First-principles data

With DFT-PBEsol, we obtain for InNTi2 MAX phase (+1.5% biaxial strain in the (0001) plane) a volume per atom of 14 Å³/atom.

With HSEsol, we obtain for HfN4TiZr2 in C2 a calculated band gap of 0.0 eV.

With DFT-HSE06, we obtain for AlCuNi in Imma (at 1.5 GPa) a volume per atom of 12 Å³/atom.

Calculations on ThCr2Si2-type Co2NpSi2 with DFT-HSE06 yield a magnetic moment per atom of 0.0 μB per atom.

With HSE12s+SOC, we obtain for RuP4 in C2221 a volume per atom of 15 Å³/atom. Experiment gives RuP4 (P-1) a volume of 15.44 Å³/atom (diffraction).

Calculations on TiPdAu in I4mm with DFT-HSE06 yield a calculated band gap of 0.0 eV.

Calculations on LuHf2NbO8 in I-4m2 with RS-DDH yield a calculated minimum direct energy gap of 4.617 eV.

With DFT-r2SCAN, we obtain for Cd4SSe2Te in I-42m a volume per atom of 30 Å³/atom.

Calculations on Ba4O9Ta2 in P63/m (+2.4% uniaxial strain along [1-100]) with SevenNet-l3i5 (machine-learned potential) yield an energy relative to the unstrained structure of 2.853 meV per atom and a uniaxial stress (tension positive) of 2.085 GPa.

With DFT-PBEsol, we obtain for AsAu3BaGe4Sr in Pmm2 a volume per atom of 22 Å³/atom.

Calculations on α-quartz GeO2 in P3121 (+1.5% uniaxial strain along [1-100], other dimensions held) with DFT-PBEsol yield an energy relative to the unstrained structure of 0.245 meV per atom and a uniaxial stress (tension positive) of 0.814 GPa.

With SOGGA, we obtain for Zr4Mg in C2/m a volume per atom of 22 Å³/atom.

Calculations on F6ITl in R-3m with HSE06+BSE yield an EB of the lowest-lying direct exciton of 1.654 eV, a lowest dipole-allowed exciton energy of 3.184 eV, a photon energy at which the absorption coefficient reaches 10 μm⁻¹ of 3.064 eV, a reflectance at 589 nm of 9.324 % and a refractive index at a wavelength of 589 nm of 1.879.

With HSE06+D3, we obtain for CS14 in R-3m (at 0.5 GPa) a calculated minimum direct energy gap of 3.674 eV and a directionally averaged hole effective mass (harmonic mean) of 2.436 mₑ.

With vdW-DF2, we obtain for Co2CuIn2 in R3m (remark: doubtful: it includes the strain energy of another functional's geometry) a ΔHf of 0.6 eV/atom.

Calculations on Zr3O in P6322 (at 20 GPa) with DFT-r2SCAN yield a volume per atom of 16 Å³/atom. As measured, Zr3O (R-3c) at ambient pressure has a volume of 17.83 Å³/atom (diffraction).